DFT results

compound & symmetry & system & expt. & theory & remark & result \\
\hline
Sn3Si & R3m & - & - & DFT-LDA & doubtful & mean density of states in a window of roughly ±0.2 eV centred on EF 0.078 states/eV per atom \\
AuGaSTe & Aem2 & - & - & DFT (PBE) & doubtful: it includes the strain energy of another functional's geometry & heat of formation -0.22 eV per atom \\
Mn2SbCl & P-6m2 & - & - & HSE06 hybrid DFT & - & maximum spin magnetic moment on a single atom 4.388 μB \\
Ga5AlP6 & Cm & +1.5% biaxial strain parallel to (001) & - & MACE-MPA-0 (machine-learned potential) & - & mean atomic volume 21.3 Å³ per atom \\
MnNi3Al2 & P4/mmm & uniaxially strained by -1.5% along [100] & - & DFT (PBEsol) & - & theoretical Eg 0.00 eV \\
BiSbSe3 & - & 2D sheet, εxx = +2%, other strain components zero, x ∥ shortest lattice vector & - & PET-OMAD-S (machine-learned potential) & - & E(ε) − E(0) 1.828 meV atom⁻¹; uniaxial stress (tension positive) 1.008 N/m \\
PbSc2ZrO6 & I-42m & - & - & DFT (PBEsol) & - & length of lattice vector a 5.498 Å; unit cell dimension c 8.186 Å; mass density 6.500 g/cm3; average nearest-neighbor distance 2.137 Å \\
ScLuTa2O8 & P2 & - & - & DFT (PBEsol) & - & theoretical Eg 3.97 eV \\
TaSnSe4 & P2/m & uniaxially strained by +3% along [001] & - & DFT-LDA & - & density of states at the Fermi energy 0.514 states/eV per atom; σ (uniaxial, tension positive) 2.686 GPa \\
LiGaS2 & P-3m1 & +3% biaxial strain parallel to (0001) & unstrained LiGaS2 (Pna21): band gap = 4.15 eV & HSE06 hybrid DFT & - & theoretical minimum direct band gap 2.959 eV \\
Bi2RuAlO6 & C2/m & - & - & DFT (PBEsol) & - & mean density of states in a window of roughly ±0.2 eV centred on EF 0.335 states/eV per atom; spin polarization P close to the Fermi level -21.29 % \\
cubic SrF2 & - & - & - & DFT-LDA & - & theoretical Eg 6.89 eV \\
NaLaHf2O6 & I-42m & -1% biaxial strain parallel to (110) & - & DFT (PBE) & - & hole effective mass (harmonic mean over directions) 1.214 m_e; E(ε) − E(0) 3.330 meV atom⁻¹; mean in-plane stress (negative in compression) -3.781 GPa \\
Ag5CuBi2 & Pmm2 & - & - & LAK & - & mean density of states in a window of roughly ±0.2 eV centred on EF 0.334 states/eV per atom \\
CdZn2S3 & P3m1 & - & - & HSE06@PBE & - & theoretical minimum direct band gap 2.377 eV \\
Ni5Al3 & Cmmm & -3% biaxial strain in (001), no Poisson relaxation & - & EAM (force field) & - & E(ε) − E(0) 28.44 meV atom⁻¹; mean in-plane stress (negative in compression) -14.21 GPa \\
Co3BiO8 & R-3m & - & - & DFT (PBE) & doubtful & mean density of states in a window of roughly ±0.4 eV centred on EF 0.618 states/eV per atom; spin polarization P close to the Fermi level -69.81 % \\
Cd2SnGeO6 & R3 & - & - & DFT (PBE) & - & hole effective mass (harmonic mean over directions) 2.064 m_e \\
RuSe2 & P63/mmc & - & RuSe2 (Pa-3): volume = 17.41 Å³/atom (diffraction) & DFT-LDA & - & mean atomic volume 19.2 Å³ per atom \\
Mn2Ni4PbGa & R-3m & - & - & DFT (PBEsol) & - & net spin moment 1.01 Bohr magnetons per atom \\
Ti2WMoSi4 & Pm & - & - & PET-MAD-S 1.6 (machine-learned potential) & doubtful: it relaxed to a cell whose proportions differ from the given one's by over 8%; without LO-TO splitting & highest-frequency Γ mode without LO–TO splitting 457 cm^-1 \\
NaLiSe & F-43m & -1.5% biaxial strain parallel to (001) & - & DFT-LDA & - & mean atomic volume 20.6 Å³ per atom \\
RhTe & P63/mmc & - & - & DFT (PBEsol) & - & theoretical Eg 0.00 eV \\
NbSi3CGe3 & R3m & - & - & DFT (PBE) & - & heat of formation 0.33 eV per atom \\